First-principles data

r²SCAN+rVV10 run on SrP₂O₄F₄ in C2/c finished: volume = 11.8 Å³/atom
HSE06 hybrid DFT run on NbO₂I in Ama2 finished: calculated least direct gap = 1.94 eV
r2SCAN meta-GGA run on BaSrZrO₄ in C2/m finished: net moment = 0.00 μB/atom
HSE06 hybrid DFT run on elpasolite Rb₂NaYF₆ finished: volume = 17.7 Å³/atom; vs experimental value: volume 17.59 Å³/atom (diffraction)
r2SCAN meta-GGA run on TiFeCo₄Si₂ in R3̄m finished: largest atomic moment = 3.07 μB, magnetisation = 1.03 T, size of the spin polarisation at Fermi level = 100 %, lead of parallel spins over the best other order = 53.7 meV per magnetic atom
r2SCAN meta-GGA run on Pb₂TiTcO₆ in C2/m finished: density = 8.78 g/cm³, energy above competing phases = 11 meV/atom, cohesive energy = 5.37 eV/atom
DFT (PBE) run on La₂Ni₄Zn₃ in R3̄m finished: energy of formation = -0.29 eV/atom
the learned potential PET-OMATPES, at its own relaxed structure and not DFT's run on Ba4La2Ni3O10 in Fmmm finished: volume, as a learned potential alone relaxes it = 15.70 Å³ per atom, formation energy, as a learned potential alone relaxes it = -2.484 eV per atom, energy above rivals, as a learned potential alone relaxes it = 119 meV per atom